According to Boltzmann equation in the hybrid HSE06, YTa3O6 (P-62m) (temperature: 300) has a mean lattice thermal conductivity in HSE06 at 300 K of 37.8 W/(m K), a lattice thermal conductivity in its worst direction at 300 K by the Boltzmann equation in HSE06 of 13.87 W/(m K), a ratio of the best direction's lattice thermal conductivity to the worst's at 300 K by the Boltzmann equation in HSE06 of 3.59, a mean width of the phonons, as a share of their frequency, at 300 K by the Boltzmann equation in HSE06 of 0.42 % and a share of the lattice thermal conductivity that is tunnelling between modes at 300 K by the Boltzmann equation in HSE06 of 0.43 %.
According to Boltzmann equation in the hybrid HSE06, ZnCr(BO3)2 (R-3) (temperature: 300) (remark: without scattering by spins) has a mean lattice thermal conductivity in HSE06 at 300 K of 6.9 W/(m K), a lattice thermal conductivity in its worst direction at 300 K by the Boltzmann equation in HSE06 of 5.62 W/(m K) and a ratio of the best direction's lattice thermal conductivity to the worst's at 300 K by the Boltzmann equation in HSE06 of 1.35.
At the Boltzmann equation in the hybrid HSE06 level, Ag4ZnP12 (P21) (temperature: 300) shows a mean lattice thermal conductivity in HSE06 at 300 K of 1.09 W/(m K), a lattice thermal conductivity in its worst direction at 300 K by the Boltzmann equation in HSE06 of 0.58 W/(m K), a ratio of the best direction's lattice thermal conductivity to the worst's at 300 K by the Boltzmann equation in HSE06 of 2.50, a mean width of the phonons, as a share of their frequency, at 300 K by the Boltzmann equation in HSE06 of 2.42 % and a share of the lattice thermal conductivity that is tunnelling between modes at 300 K by the Boltzmann equation in HSE06 of 16.90 %.
According to Boltzmann equation in the hybrid HSE06, Mg12S23 (P3) (temperature: 300) has a mean lattice thermal conductivity in HSE06 at 300 K of 1.72 W/(m K), a lattice thermal conductivity in its worst direction at 300 K by the Boltzmann equation in HSE06 of 1.59 W/(m K), a ratio of the best direction's lattice thermal conductivity to the worst's at 300 K by the Boltzmann equation in HSE06 of 1.12, a mean width of the phonons, as a share of their frequency, at 300 K by the Boltzmann equation in HSE06 of 3.08 % and a share of the lattice thermal conductivity that is tunnelling between modes at 300 K by the Boltzmann equation in HSE06 of 42.10 %.
According to Boltzmann equation in the hybrid HSE06, GaMo2ReO8 (Cm) (temperature: 300) has a mean lattice thermal conductivity in HSE06 at 300 K of 14.3 W/(m K), a lattice thermal conductivity in its worst direction at 300 K by the Boltzmann equation in HSE06 of 7.65 W/(m K), a ratio of the best direction's lattice thermal conductivity to the worst's at 300 K by the Boltzmann equation in HSE06 of 2.45, a mean width of the phonons, as a share of their frequency, at 300 K by the Boltzmann equation in HSE06 of 0.84 % and a share of the lattice thermal conductivity that is tunnelling between modes at 300 K by the Boltzmann equation in HSE06 of 1.55 %.
At the Boltzmann equation in the hybrid HSE06 level, CsAgCuNbTe4 (Ama2) (temperature: 300) shows a mean lattice thermal conductivity in HSE06 at 300 K of 0.26 W/(m K), a lattice thermal conductivity in its worst direction at 300 K by the Boltzmann equation in HSE06 of 0.13 W/(m K), a ratio of the best direction's lattice thermal conductivity to the worst's at 300 K by the Boltzmann equation in HSE06 of 3.05, a mean width of the phonons, as a share of their frequency, at 300 K by the Boltzmann equation in HSE06 of 5.00 % and a share of the lattice thermal conductivity that is tunnelling between modes at 300 K by the Boltzmann equation in HSE06 of 25.13 %.
At the Boltzmann equation in the hybrid HSE06 level, GeS2 (I-42d) (temperature: 300) shows a mean lattice thermal conductivity in HSE06 at 300 K of 7.8 W/(m K), a lattice thermal conductivity in its worst direction at 300 K by the Boltzmann equation in HSE06 of 7.20 W/(m K), a ratio of the best direction's lattice thermal conductivity to the worst's at 300 K by the Boltzmann equation in HSE06 of 1.24, a mean width of the phonons, as a share of their frequency, at 300 K by the Boltzmann equation in HSE06 of 0.64 % and a share of the lattice thermal conductivity that is tunnelling between modes at 300 K by the Boltzmann equation in HSE06 of 1.05 %.
At the Boltzmann equation in the hybrid HSE06 level, YCuO2 (P-6m2) (temperature: 300) shows a mean lattice thermal conductivity in HSE06 at 300 K of 12.8 W/(m K), a lattice thermal conductivity in its worst direction at 300 K by the Boltzmann equation in HSE06 of 9.87 W/(m K), a ratio of the best direction's lattice thermal conductivity to the worst's at 300 K by the Boltzmann equation in HSE06 of 1.89, a mean width of the phonons, as a share of their frequency, at 300 K by the Boltzmann equation in HSE06 of 3.41 % and a share of the lattice thermal conductivity that is tunnelling between modes at 300 K by the Boltzmann equation in HSE06 of 1.31 %.
At the Boltzmann equation in the hybrid HSE06 level, ordered In0.2Ga0.8N (I-4) (temperature: 300) shows a mean lattice thermal conductivity in HSE06 at 300 K of 83.7 W/(m K), a lattice thermal conductivity in its worst direction at 300 K by the Boltzmann equation in HSE06 of 82.11 W/(m K), a ratio of the best direction's lattice thermal conductivity to the worst's at 300 K by the Boltzmann equation in HSE06 of 1.03, a mean width of the phonons, as a share of their frequency, at 300 K by the Boltzmann equation in HSE06 of 0.22 % and a share of the lattice thermal conductivity that is tunnelling between modes at 300 K by the Boltzmann equation in HSE06 of 0.13 %. As measured, In0.2Ga0.8N (alloy, P63mc) has a thermal conductivity of 4.7 W/(m K) (film, doped, 125 nm, along c, 295 K, time-domain thermoreflectance).
At the Boltzmann equation in the hybrid HSE06 level, La3GaO6 (Cmc21) (temperature: 300) shows a mean lattice thermal conductivity in HSE06 at 300 K of 2.69 W/(m K), a lattice thermal conductivity in its worst direction at 300 K by the Boltzmann equation in HSE06 of 2.09 W/(m K), a ratio of the best direction's lattice thermal conductivity to the worst's at 300 K by the Boltzmann equation in HSE06 of 1.60, a mean width of the phonons, as a share of their frequency, at 300 K by the Boltzmann equation in HSE06 of 2.80 % and a share of the lattice thermal conductivity that is tunnelling between modes at 300 K by the Boltzmann equation in HSE06 of 14.26 %.
At the Boltzmann equation in the hybrid HSE06 level, TaBO4 (I41/amd) (temperature: 300) shows a mean lattice thermal conductivity in HSE06 at 300 K of 48.4 W/(m K), a lattice thermal conductivity in its worst direction at 300 K by the Boltzmann equation in HSE06 of 44.76 W/(m K), a ratio of the best direction's lattice thermal conductivity to the worst's at 300 K by the Boltzmann equation in HSE06 of 1.25, a mean width of the phonons, as a share of their frequency, at 300 K by the Boltzmann equation in HSE06 of 0.62 % and a share of the lattice thermal conductivity that is tunnelling between modes at 300 K by the Boltzmann equation in HSE06 of 0.94 %.
According to Boltzmann equation in the hybrid HSE06, RhBO3 (R-3c) (temperature: 300) has a mean lattice thermal conductivity in HSE06 at 300 K of 71.1 W/(m K), a lattice thermal conductivity in its worst direction at 300 K by the Boltzmann equation in HSE06 of 64.52 W/(m K), a ratio of the best direction's lattice thermal conductivity to the worst's at 300 K by the Boltzmann equation in HSE06 of 1.15, a mean width of the phonons, as a share of their frequency, at 300 K by the Boltzmann equation in HSE06 of 0.53 % and a share of the lattice thermal conductivity that is tunnelling between modes at 300 K by the Boltzmann equation in HSE06 of 0.43 %.
According to Boltzmann equation in the hybrid HSE06, CuMgPt2O6 (Cmmm) (temperature: 300) (remark: without scattering by spins) has a mean lattice thermal conductivity in HSE06 at 300 K of 27.7 W/(m K), a lattice thermal conductivity in its worst direction at 300 K by the Boltzmann equation in HSE06 of 15.51 W/(m K) and a ratio of the best direction's lattice thermal conductivity to the worst's at 300 K by the Boltzmann equation in HSE06 of 2.82.
At the Boltzmann equation in the hybrid HSE06 level, CaPdO3 (Cmcm) (temperature: 300) shows a mean lattice thermal conductivity in HSE06 at 300 K of 24.7 W/(m K), a lattice thermal conductivity in its worst direction at 300 K by the Boltzmann equation in HSE06 of 12.16 W/(m K), a ratio of the best direction's lattice thermal conductivity to the worst's at 300 K by the Boltzmann equation in HSE06 of 3.38, a mean width of the phonons, as a share of their frequency, at 300 K by the Boltzmann equation in HSE06 of 0.72 % and a share of the lattice thermal conductivity that is tunnelling between modes at 300 K by the Boltzmann equation in HSE06 of 0.94 %.
At the Boltzmann equation in the hybrid HSE06 level, PtSnO4 (Cmmm) (temperature: 300) shows a mean lattice thermal conductivity in HSE06 at 300 K of 55.7 W/(m K), a lattice thermal conductivity in its worst direction at 300 K by the Boltzmann equation in HSE06 of 34.94 W/(m K), a ratio of the best direction's lattice thermal conductivity to the worst's at 300 K by the Boltzmann equation in HSE06 of 2.62, a mean width of the phonons, as a share of their frequency, at 300 K by the Boltzmann equation in HSE06 of 0.52 % and a share of the lattice thermal conductivity that is tunnelling between modes at 300 K by the Boltzmann equation in HSE06 of 0.29 %.
At the Boltzmann equation in the hybrid HSE06 level, La2LuV3O12 (C2/c) (temperature: 300) shows a mean lattice thermal conductivity in HSE06 at 300 K of 2.43 W/(m K), a lattice thermal conductivity in its worst direction at 300 K by the Boltzmann equation in HSE06 of 1.99 W/(m K), a ratio of the best direction's lattice thermal conductivity to the worst's at 300 K by the Boltzmann equation in HSE06 of 1.48, a mean width of the phonons, as a share of their frequency, in HSE06 at 300 K of 2.4 % and a share of the lattice thermal conductivity that is tunnelling between modes at 300 K by the Boltzmann equation in HSE06 of 24.00 %.
At the Boltzmann equation in the hybrid HSE06 level, Co2FeAu3O6 (C2/m) (temperature: 300) (remark: without scattering by spins, k-mesh untested) shows a mean lattice thermal conductivity in HSE06 at 300 K of 27.9 W/(m K), a lattice thermal conductivity in its worst direction at 300 K by the Boltzmann equation in HSE06 of 24.41 W/(m K) and a ratio of the best direction's lattice thermal conductivity to the worst's at 300 K by the Boltzmann equation in HSE06 of 1.42.
According to Boltzmann equation in the hybrid HSE06, SnGe2O6 (P42/mnm) (temperature: 300) has a mean lattice thermal conductivity in HSE06 at 300 K of 24.7 W/(m K), a lattice thermal conductivity in its worst direction at 300 K by the Boltzmann equation in HSE06 of 22.75 W/(m K), a ratio of the best direction's lattice thermal conductivity to the worst's at 300 K by the Boltzmann equation in HSE06 of 1.26, a mean width of the phonons, as a share of their frequency, at 300 K by the Boltzmann equation in HSE06 of 1.01 % and a share of the lattice thermal conductivity that is tunnelling between modes at 300 K by the Boltzmann equation in HSE06 of 2.02 %.
According to Boltzmann equation in the hybrid HSE06, monazite-type PrVO4 (temperature: 300) has a mean lattice thermal conductivity in HSE06 at 300 K of 2.1 W/(m K), a lattice thermal conductivity in its worst direction at 300 K by the Boltzmann equation in HSE06 of 1.85 W/(m K), a ratio of the best direction's lattice thermal conductivity to the worst's at 300 K by the Boltzmann equation in HSE06 of 1.23, a mean width of the phonons, as a share of their frequency, in HSE06 at 300 K of 3.2 % and a share of the lattice thermal conductivity that is tunnelling between modes at 300 K by the Boltzmann equation in HSE06 of 20.84 %.
According to Boltzmann equation in the hybrid HSE06, KTaSe2 (P63/mmc) (temperature: 300) has a mean lattice thermal conductivity in HSE06 at 300 K of 7.8 W/(m K), a lattice thermal conductivity in its worst direction at 300 K by the Boltzmann equation in HSE06 of 2.72 W/(m K), a ratio of the best direction's lattice thermal conductivity to the worst's at 300 K by the Boltzmann equation in HSE06 of 3.80, a mean width of the phonons, as a share of their frequency, at 300 K by the Boltzmann equation in HSE06 of 0.73 % and a share of the lattice thermal conductivity that is tunnelling between modes at 300 K by the Boltzmann equation in HSE06 of 0.96 %.
According to Boltzmann equation in the hybrid HSE06, Al3SiCN3 (Pmn21) (temperature: 300) has a mean lattice thermal conductivity in HSE06 at 300 K of 180.6 W/(m K), a lattice thermal conductivity in its worst direction at 300 K by the Boltzmann equation in HSE06 of 177.19 W/(m K), a ratio of the best direction's lattice thermal conductivity to the worst's at 300 K by the Boltzmann equation in HSE06 of 1.03, a mean width of the phonons, as a share of their frequency, at 300 K by the Boltzmann equation in HSE06 of 0.22 % and a share of the lattice thermal conductivity that is tunnelling between modes at 300 K by the Boltzmann equation in HSE06 of 0.19 %.
At the Boltzmann equation in the hybrid HSE06 level, Ba2WO5 (Pnma) (temperature: 300) shows a mean lattice thermal conductivity in HSE06 at 300 K of 1.33 W/(m K), a lattice thermal conductivity in its worst direction at 300 K by the Boltzmann equation in HSE06 of 0.90 W/(m K), a ratio of the best direction's lattice thermal conductivity to the worst's at 300 K by the Boltzmann equation in HSE06 of 2.34, a mean width of the phonons, as a share of their frequency, in HSE06 at 300 K of 4.9 % and a share of the lattice thermal conductivity that is tunnelling between modes at 300 K by the Boltzmann equation in HSE06 of 34.88 %.
According to Boltzmann equation in the hybrid HSE06, ZnGa2ZrN4 (P3m1) (temperature: 300) has a mean lattice thermal conductivity in HSE06 at 300 K of 21.2 W/(m K), a lattice thermal conductivity in its worst direction at 300 K by the Boltzmann equation in HSE06 of 14.27 W/(m K), a ratio of the best direction's lattice thermal conductivity to the worst's at 300 K by the Boltzmann equation in HSE06 of 1.73, a mean width of the phonons, as a share of their frequency, at 300 K by the Boltzmann equation in HSE06 of 1.37 % and a share of the lattice thermal conductivity that is tunnelling between modes at 300 K by the Boltzmann equation in HSE06 of 0.82 %.
At the Boltzmann equation in the hybrid HSE06 level, CoAl5(BO3)6 (P-1) (temperature: 300) shows a mean lattice thermal conductivity in HSE06 at 300 K of 33.2 W/(m K), a lattice thermal conductivity in its worst direction at 300 K by the Boltzmann equation in HSE06 of 30.01 W/(m K), a ratio of the best direction's lattice thermal conductivity to the worst's at 300 K by the Boltzmann equation in HSE06 of 1.17 and a mean width of the phonons, as a share of their frequency, at 300 K by the Boltzmann equation in HSE06 of 0.56 %.
At the Boltzmann equation in the hybrid HSE06 level, C2ON2 (Pbcn) (temperature: 300) shows a mean lattice thermal conductivity in HSE06 at 300 K of 158.8 W/(m K), a lattice thermal conductivity in its worst direction at 300 K by the Boltzmann equation in HSE06 of 118.71 W/(m K), a ratio of the best direction's lattice thermal conductivity to the worst's at 300 K by the Boltzmann equation in HSE06 of 1.57, a mean width of the phonons, as a share of their frequency, at 300 K by the Boltzmann equation in HSE06 of 0.31 % and a share of the lattice thermal conductivity that is tunnelling between modes at 300 K by the Boltzmann equation in HSE06 of 0.27 %.
At the Boltzmann equation in the hybrid HSE06 level, Rb2Si2O5 (P-43m) (temperature: 300) shows a mean lattice thermal conductivity in HSE06 at 300 K of 1.12 W/(m K), a lattice thermal conductivity in its worst direction at 300 K by the Boltzmann equation in HSE06 of 1.12 W/(m K), a ratio of the best direction's lattice thermal conductivity to the worst's at 300 K by the Boltzmann equation in HSE06 of 1.00, a mean width of the phonons, as a share of their frequency, at 300 K by the Boltzmann equation in HSE06 of 2.73 % and a share of the lattice thermal conductivity that is tunnelling between modes at 300 K by the Boltzmann equation in HSE06 of 14.81 %.
According to Boltzmann equation in the hybrid HSE06, CsPaO3 (R-3) (temperature: 300) has a mean lattice thermal conductivity in HSE06 at 300 K of 2.2 W/(m K), a lattice thermal conductivity in its worst direction at 300 K by the Boltzmann equation in HSE06 of 0.86 W/(m K), a ratio of the best direction's lattice thermal conductivity to the worst's at 300 K by the Boltzmann equation in HSE06 of 3.34, a mean width of the phonons, as a share of their frequency, at 300 K by the Boltzmann equation in HSE06 of 2.60 % and a share of the lattice thermal conductivity that is tunnelling between modes at 300 K by the Boltzmann equation in HSE06 of 8.65 %.
At the Boltzmann equation in the hybrid HSE06 level, ScTa3O6 (P6322) (temperature: 300) shows a mean lattice thermal conductivity in HSE06 at 300 K of 34.5 W/(m K), a lattice thermal conductivity in its worst direction at 300 K by the Boltzmann equation in HSE06 of 9.03 W/(m K), a ratio of the best direction's lattice thermal conductivity to the worst's at 300 K by the Boltzmann equation in HSE06 of 5.24, a mean width of the phonons, as a share of their frequency, at 300 K by the Boltzmann equation in HSE06 of 0.67 % and a share of the lattice thermal conductivity that is tunnelling between modes at 300 K by the Boltzmann equation in HSE06 of 1.03 %.
According to Boltzmann equation in the hybrid HSE06, 2H-LiNbSe2 (P63/mmc) (temperature: 300) has a mean lattice thermal conductivity in HSE06 at 300 K of 9.3 W/(m K), a lattice thermal conductivity in its worst direction at 300 K by the Boltzmann equation in HSE06 of 2.51 W/(m K), a ratio of the best direction's lattice thermal conductivity to the worst's at 300 K by the Boltzmann equation in HSE06 of 5.06, a mean width of the phonons, as a share of their frequency, at 300 K by the Boltzmann equation in HSE06 of 2.08 % and a share of the lattice thermal conductivity that is tunnelling between modes at 300 K by the Boltzmann equation in HSE06 of 1.27 %.
At the Boltzmann equation in the hybrid HSE06 level, CaTa2O6 (Pnma) (temperature: 300) shows a mean lattice thermal conductivity in HSE06 at 300 K of 5.13 W/(m K), a lattice thermal conductivity in its worst direction at 300 K by the Boltzmann equation in HSE06 of 3.32 W/(m K), a ratio of the best direction's lattice thermal conductivity to the worst's at 300 K by the Boltzmann equation in HSE06 of 2.54, a mean width of the phonons, as a share of their frequency, in HSE06 at 300 K of 2.2 % and a share of the lattice thermal conductivity that is tunnelling between modes at 300 K by the Boltzmann equation in HSE06 of 11.00 %.
According to Boltzmann equation in the hybrid HSE06, HfSnO4 (Cmmm) (temperature: 300) has a mean lattice thermal conductivity in HSE06 at 300 K of 33.7 W/(m K), a lattice thermal conductivity in its worst direction at 300 K by the Boltzmann equation in HSE06 of 25.48 W/(m K), a ratio of the best direction's lattice thermal conductivity to the worst's at 300 K by the Boltzmann equation in HSE06 of 1.88, a mean width of the phonons, as a share of their frequency, at 300 K by the Boltzmann equation in HSE06 of 1.03 % and a share of the lattice thermal conductivity that is tunnelling between modes at 300 K by the Boltzmann equation in HSE06 of 0.94 %.
At the Boltzmann equation in the hybrid HSE06 level, Ag2BeSiO4 (Pc) (temperature: 300) shows a mean lattice thermal conductivity in HSE06 at 300 K of 2.61 W/(m K), a lattice thermal conductivity in its worst direction at 300 K by the Boltzmann equation in HSE06 of 2.43 W/(m K), a ratio of the best direction's lattice thermal conductivity to the worst's at 300 K by the Boltzmann equation in HSE06 of 1.12, a mean width of the phonons, as a share of their frequency, in HSE06 at 300 K of 3.9 % and a share of the lattice thermal conductivity that is tunnelling between modes at 300 K by the Boltzmann equation in HSE06 of 19.78 %.